Computed values

formula & space group & case & theory & calculated band gap [eV] & experimental value \\
\hline
ordered CdS$_{0.8}$Se$_{0.2}$ & I4/m & [001] axis strained uniaxially by +2% & HSE03 & 0.73 & - \\
Nb$_5$Co & Cmmm & - & LDA & 0.00 & - \\
beta-trilithium tantalate & C2/c & uniaxial strain ∥ [100]: -3%, transverse dimensions constant & PBEsol & 4.47 & unstrained Li3TaO4 (C2/c): smallest direct gap 4.85 eV (diffuse reflectance) \\
YGeNO$_2$ & I2$_1$2$_1$2$_1$ & - & HSE06 & 2.21 & - \\